First-principles data

A (110)-oriented surface of VPtGa (space group No. 107) (d_slab = 3.9 Å) was studied in DFT-PBEsol, where its D(E) averaged from about 0.2 eV below to about 0.2 eV above E_F equals 1.021 states/eV per atom. A neutral missing Si atom in LaNi4Si (space group No. 65) (36-atom cell, μ_i = μ_i(pure element)) was studied in MS0 (remark: doubtful: it includes the strain energy of another functional's geometry), where its ΔE_f equals 3.12 eV. A (001)-oriented surface of Cu2HfS2Se (space group No. 12) (d_slab = 6.6 Å) was studied in hybrid DFT (HSE06), where its computed bandgap energy equals 1.53 eV. Within DFT-PBEsol, a (110)-oriented surface of CoNiCuAl3 (space group No. 99) (d_slab = 6.1 Å) is found to have an average distance from each atom to its closest neighbor of 2.441 angstrom, an extent of the slab's atomic coordinates along the surface normal of 4.234 angstrom and a smallest interatomic separation of 2.370 angstrom. Within HSEsol, the (11-20) surface of TlCdSbCl6 (space group P312) (6.8 Å film) is found to have a computed bandgap energy of 4.51 eV. Within DFT (r2SCAN), a neutral Cu-on-U antisite in UAuCu4 (space group F-43m) (24-atom cell) (remark: not the ground state; doubtful: the cells may be in different spin or electronic states, so their differences needn't come from the stated change) is found to have a D(E) averaged from about 0.4 eV below to about 0.4 eV above E_F of 0.632 states/eV per atom, an electron spin polarization in an energy window around E_F of 35.77 %, a net μ_spin per cell of 6.926 μ_B and a maximum local spin moment of 2.203 μ_B. Within DFT (r2SCAN), a (111) thin film of K2VBr6 (~12 Å thick, indexed on the ordered crystal's axes, outermost K replaced by Cs) is found to have an electron spin polarization in an energy window around E_F of 99.97 % and a maximum local spin moment of 1.167 μ_B. Within HSEsol, BaSi2 (space group No. 166) is found to have a D(E) averaged from about 0.4 eV below to about 0.4 eV above E_F of 0.239 states/eV per atom. A (10-10)-oriented surface of Hf6NO (space group No. 148) (d_slab = 8.0 Å) was studied in r²SCAN+D3(BJ), where its D(E) averaged from about 0.2 eV below to about 0.2 eV above E_F equals 0.638 states/eV per atom. Ti12CuNi3 (space group No. 139) was studied in r²SCAN+rVV10, where its cell volume per atom equals 15.1 Å³ per atom. Within DFT-PBEsol, Br substituting for Se (site 1 of 6) in a sheet of WMo4S4Se6 (substitution level 1/12) (remark: doubtful) is found to have a work function φ of 4.20 eV. Within HSEsol, Au substituting for Pd in Rb2PdH4 (space group No. 136) (substitution level 1/8) (remark: doubtful: the cell isn't fully relaxed) is found to have a computed widest DOS gap near the Fermi level E_F of 3.552 eV, a computed energy gap between occupied and unoccupied states of 0.514 eV, a net μ_spin per cell of 1 μ_B and a maximum local spin moment of 0.079 μ_B. A neutral Al vacancy (site 5 of 5) in Al5BN3As3 (space group P3m1) (48-atom cell) was studied in vdW-DF3-opt1, where its D(E) averaged from about 0.4 eV below to about 0.4 eV above E_F equals 0.092 states/eV per atom. The (010) surface of Ag2AsS3 (space group Imm2) (11.4 Å film) was studied in hybrid DFT (HSE06), where its D(E) averaged from about 0.2 eV below to about 0.2 eV above E_F equals 0.102 states/eV per atom. Within HSE12s, the (100) surface of Cd5STe4 (space group I-4m2) (9.0 Å film) is found to have an electron affinity of 3.79 eV. Within BEEF-vdW, a (100) thin film of BaAu4As2 (~12 Å thick, indexed on the ordered crystal's axes, outermost Au replaced by Ag) is found to have a work function φ of 3.56 eV. N substituting for O (next to 2 Ti and 1 W) in WTiO4 (space group No. 119) (doped with 25% nitrogen) was studied in DFT (LDA), where its D(E) averaged from about 0.4 eV below to about 0.4 eV above E_F equals 0.464 states/eV per atom. Within MS-PBEl, Ti3Ir3SiGe2 (space group No. 189) (remark: doubtful: it includes the strain energy of another functional's geometry) is found to have an E_form of -0.87 eV/atom. Within PET-MAD-S 1.6+D3(BJ) (machine-learned potential), LiGaSe2 (space group I-42d) is found to have a cell volume per atom of 22.9 Å³ per atom. Measurements on LiGaSe2 (Pna21) find a volume of 22.98 Å³/atom (diffraction). A neutral Sn-on-Au antisite (next to 1 Au, 1 In and 6 Sn) in Au4In3Sn2Sb (space group P3m1) (30-atom cell) was studied in DFT-PBEsol, where its D(E) averaged from about 0.4 eV below to about 0.4 eV above E_F equals 0.380 states/eV per atom. Within DFT (r2SCAN), a (010)-oriented surface of In2MnZr2S6 (space group No. 12) (d_slab = 16.3 Å) (remark: not the ground state) is found to have a specific surface energy of 0.80 J/m². A (0001)-oriented surface of MnAu3 (space group No. 194) (d_slab = 11.7 Å) was studied in DFT-PBEsol (remark: not the ground state), where its specific surface energy equals 1.12 J/m². A (11-20)-oriented surface of Ru2Ni2Cu3 (space group No. 160) (d_slab = 3.9 Å) was studied in HISS (remark: doubtful), where its maximum local spin moment equals 1.853 μ_B. Sc substituting for Ca in CaWO4 (space group No. 88) (substitution level 1/8) was studied in GAM, where its net μ_spin per cell equals 1 μ_B and its maximum local spin moment equals 0.303 μ_B. A free-standing 2D crystal of Pt2SSe3 (space group No. 11) (2L) was studied in r²SCAN+D3(BJ), where its cleaving energy equals 0.46 J/m². Within hybrid DFT (HSE06), Al substituting for Ga in LaPd2Ga (space group No. 166) (substitution level 1/8) is found to have a ΔE_sub of -0.16 eV. A (101) thin film of Ta3B2 (t ≈ 9 Å, outermost Ta atoms replaced with Hf) was studied in DFT-PBEsol, where its work function φ equals 3.69 eV. Within hybrid DFT (HSE06), Ag4AlGa (space group No. 150) is found to have a computed bandgap energy of 0.00 eV. A (001)-oriented surface of HfSn2GeO8 (space group No. 71) (d_slab = 10.0 Å) was studied in hybrid DFT (HSE06), where its computed lowest direct band-gap energy E_dir equals 2.635 eV. Neutral As on the P site in Ga4PAs2Sb (space group No. 38) (32-atom cell, μ_i = μ_i(pure element)) was studied in AM05 (remark: doubtful: it includes the strain energy of another functional's geometry), where its ΔE_f equals 0.01 eV. Within hybrid DFT (HSE06), InGa4As2Sb3 (space group No. 22) is found to have a computed widest DOS gap near the Fermi level E_F of 0.418 eV and a computed energy gap between occupied and unoccupied states of 0.418 eV. The (100) surface of Cs2SnHg2Te4 (space group C2/m) (8.1 Å film) was studied in hybrid DFT (HSE06), where its ionisation energy equals 4.80 eV.